C8H10Cl2O4Pb2 (P21/c): theory against experiment

Volume: calculated: r²SCAN+rVV10 10.87 Å³/atom | measured: 11.29 Å³/atom (296 K, diffraction)